tetragonal Mn3 Se2 (P4mm), applied [100]–[001] shear of +4.5% | DFT-PBE | net magnetic moment μ: 1.16 μB per atom
GeSnN2 (R-3m), at 2.5 GPa | DFT-PBE | V/N: 12.9 Å3/atom
monoclinic Al1 B1 Ga2 N4 (Cm) | DFT-HSE06 | calculated minimum vertical band gap: 3.108 eV
rhombohedral barium metatitanate (R3m), under uniaxial strain of -0.8% in the [0001] direction | CHGNet 0.3.0+D3(BJ) (machine-learned potential) | V/N: 13.1 Å3/atom [expt.: unstrained BaTiO3 (R3m): volume = 12.85 Å³/atom (diffraction)]
trigonal Ge2 Sb1 Te5 V1 (P3m1) | rev-vdW-DF2 | net magnetic moment μ: 0.23 μB per atom
orthorhombic C1 N1 Ti2 (Pmmn), under uniaxial strain of +1.6% in the [100] direction | GFN1-xTB (tight binding) | V/N: 9.6 Å3/atom
rhombohedral Al1 Ga3 O6 (R3) | DFT-r2SCAN | V/N: 9.3 Å3/atom
ZrTiO4 (P21/m) | MACE-MPA-0 (machine-learned potential) | ΔEf: -3.30 eV atom⁻¹ [expt.: ZrTiO4 (Pbcn): formation enthalpy = -2024.1 kJ/mol (298 K)]
orthorhombic Co4 Mo1 Ru2 W1 (Amm2), +2% biaxial strain parallel to (001) | DFT-PBEsol | density of electronic states g(E) within roughly 0.2 eV on either side of the Fermi level: 0.865 states/eV per atom | elastic strain energy: 17.65 meV per atom | direction-averaged in-plane stress σip (positive for tension): 11.45 GPa
monoclinic Hf4 Pt1 Si3 (Pm), +4.5% biaxial strain parallel to (001) | PET-OMat-S (machine-learned potential) | V/N: 18.7 Å3/atom
half-Heusler DyPtBi, -1.5% biaxial strain parallel to (001) | DFT-PBE (remark: doubtful: the cells may be in different spin or electronic states, so their differences needn't come from the stated change) | net magnetic moment μ: 1.59 μB per atom
monoclinic hafnium zirconate (Pc), +1% (010) biaxial strain, out-of-plane dimension fixed | SevenNet-l3i5 (machine-learned potential) | elastic strain energy: 2.846 meV per atom | direction-averaged in-plane stress σip (positive for tension): 3.795 GPa
monoclinic Fe1 S1 Te1 (P2₁/c), under uniaxial strain of -1% in the [010] direction | DFT-PBEsol | calculated VBM–CBM gap: 0.00 eV
rhombohedral Cd3 Mn2 Te5 (R-3m) | DFT-PBEsol (remark: not the ground state) | calculated VBM–CBM gap: 0.00 eV
rhombohedral tetraaluminium tricarbide (R-3m), under uniaxial strain of -1% in the [0001] direction | PET-OMAD-S (machine-learned potential) | V/N: 11.4 Å3/atom [expt.: unstrained Al4C3 (R-3m): volume = 11.42 Å³/atom (diffraction)]
hexagonal stannous selenide (P6₃/mmc) | rev-vdW-DF2 | ρ_calc: 5.930 g/cm3 | average distance from each atom to its closest neighbor: 3.034 angstrom | a: 4.119 angstrom | lattice parameter c: 7.534 angstrom | minimum pair distance r_min around Sn sites: 3.034 angstrom [expt.: SnSe (orthorhombic distorted rock salt, Pnma): density = 6.18 g/cm³ (300 K)]
trigonal Au3 Cu5 Sn8 (P-3m1) | SevenNet-0 (machine-learned potential) | elastic modulus C44: 21.47 GPa | Poisson's ratio νH in the Hill approximation: 0.406 | longitudinal sound velocity vl (polycrystalline): 3.225 km s⁻¹ | transverse wave speed cT in a polycrystalline solid: 1.284 km s⁻¹ | Debye temperature ΘD from the average sound velocity: 157.4 K
AgInClBr (Amm2) | rev-vdW-DF2 | largest Ag–ligand distance in the first coordination shell: 2.860 angstrom
orthorhombic tritantalum pentanitride (Imm2), -1.5% biaxial strain parallel to (001) | DFT-r2SCAN | V/N: 11.3 Å3/atom [expt.: unstrained Ta3N5 (Cmcm): volume = 12.82 Å³/atom (diffraction)]
rhombohedral Al1 Ga1 Sb2 (R3m) | DFT-r2SCAN | calculated VBM–CBM gap: 0.67 eV
monoclinic Cd1 Mg3 O4 (Cm), under an applied pressure of 4 GPa | DFT (LDA) | conduction-band effective mass: 0.29 m₀
monoclinic aluminum orthoniobate, -4.5% biaxial strain parallel to (001) | DFT-PBE | largest Al–ligand distance in the first coordination shell: 2.097 angstrom | lattice strain Δd/d0 of the (001) planes: 3.846 %
hexagonal silicon(IV) oxide (P6₂22), under uniaxial strain of -0.75% in the [1-100] direction | HSE06@PBE | calculated minimum vertical band gap: 7.627 eV [expt.: unstrained SiO2 (P42/mnm): optical gap = 8.75 eV (single crystal, 290 K, optical absorption threshold)]
orthorhombic Nb1 P2 Ta1 (Imm2), -3% (010) biaxial strain, out-of-plane dimension fixed | DFT-r2SCAN | elastic strain energy: 44.43 meV per atom | direction-averaged in-plane stress σip (positive for tension): -15.70 GPa